According to DFT (r2SCAN), Ag6 In1 Sb1 [P-6m2, #187] has a cell volume per atom of 18.9 Å^3/atom.
According to DFT (r2SCAN), P1 Pd1 Sr1 [Pmc21, #26] has a cell volume per atom of 22.0 Å^3/atom.
According to DFT (r2SCAN), Ba1 Cu2 F8 [P-1, #2] has a cell volume per atom of 14.0 Å^3/atom.
According to DFT (r2SCAN), In1 Se2 Ti1 [R-3m, #166] has a cell volume per atom of 24.5 Å^3/atom.
At the DFT (r2SCAN) level, O4 Pu1 Y1 [P4/mmm, #123] shows a cell volume per atom of 12.5 Å^3/atom.
According to DFT (r2SCAN), MnNi4Ge [C2/m] has a cell volume per atom of 11.4 Å^3/atom.
According to r2SCAN+U, Cr2 Cs1 O8 Th1 [P-1, #2] has a cell volume per atom of 20.9 Å^3/atom.
According to DFT (r2SCAN), Ag7 Al1 [P4/mmm, #123] has a cell volume per atom of 17.0 Å^3/atom.
According to DFT (r2SCAN), VFePt2 [P4/mmm] has a cell volume per atom of 14.1 Å^3/atom.
At the DFT (r2SCAN) level, Cu3 Sn4 Sr2 Zn1 [P-4m2, #115] shows a cell volume per atom of 22.5 Å^3/atom.
At the DFT (r2SCAN) level, F7 Rb3 Ti1 [P4/mbm, #127] shows a cell volume per atom of 17.6 Å^3/atom. Experiment gives F7 Rb3 Ti1 (P4/mbm) a volume of 18.28 Å³/atom (diffraction).
At the DFT (r2SCAN) level, N11 Pr3 Si6 [P4bm, #100] shows a cell volume per atom of 12.5 Å^3/atom. In the lab, it shows a volume of 12.35 Å³/atom (diffraction).
At the r2SCAN+U level, Nb1 O6 Pu1 Rb1 [C2, #5] shows a cell volume per atom of 19.2 Å^3/atom.
According to DFT (r2SCAN), Fe1 Ge1 Hf2 [P21/m, #11] has a cell volume per atom of 17.5 Å^3/atom.
At the r2SCAN+rVV10 level, Sb3 Sr2 [P21/c, #14] shows a cell volume per atom of 33.1 Å^3/atom.
At the DFT (r2SCAN) level, Cu1 Mn3 Pd4 [Fmmm, #69] shows a cell volume per atom of 14.4 Å^3/atom.
At the DFT (r2SCAN) level, Ag1 Al3 Y6 [P21/m, #11] shows a cell volume per atom of 25.4 Å^3/atom.
According to r2SCAN+U+rVV10, FeBr2Cl [Imm2] has a cell volume per atom of 27.0 Å^3/atom.
At the DFT (r2SCAN) level, Sc2TaIr5B2 [P4/mbm] shows a cell volume per atom of 14.0 Å^3/atom.
According to DFT (r2SCAN), F6 H1 Pu1 Tl1 [P1, #1] has a cell volume per atom of 16.7 Å^3/atom.
According to DFT (r2SCAN), Al1 Mn2 V1 [Fm-3m, #225] has a cell volume per atom of 13.9 Å^3/atom.
At the DFT (r2SCAN) level, Au2SbSe [R-3m] shows a cell volume per atom of 21.7 Å^3/atom.
At the r2SCAN+U level, Cs2 Cu1 F12 Ni3 [R-3m, #166] shows a cell volume per atom of 14.6 Å^3/atom.
According to r2SCAN+rVV10, P6 Pa1 Sr3 Th2 [C2/m, #12] has a cell volume per atom of 26.6 Å^3/atom.
According to DFT (r2SCAN), Co3 H1 Si1 [Pm-3m, #221] has a cell volume per atom of 8.6 Å^3/atom.
According to DFT (r2SCAN), In3 Ir1 La3 Sn2 [P-62m, #189] has a cell volume per atom of 26.8 Å^3/atom.
At the r2SCAN+rVV10 level, Lu2GeI2 [R-3m] shows a cell volume per atom of 30.6 Å^3/atom.
According to DFT (r2SCAN), Nb6RhPd [Pm-3] has a cell volume per atom of 17.2 Å^3/atom.
According to DFT (r2SCAN), Fr1 O8 Ru1 S2 [C2/m, #12] has a cell volume per atom of 15.7 Å^3/atom.
At the DFT (r2SCAN) level, HfRuPt2 [P4/mmm] shows a cell volume per atom of 15.6 Å^3/atom.
According to DFT (r2SCAN), Pt3 Rh1 Sb4 [P2/m, #10] has a cell volume per atom of 20.4 Å^3/atom.
At the r2SCAN+U level, Cl5 Li1 Rb1 U1 [C2/c, #15] shows a cell volume per atom of 32.5 Å^3/atom.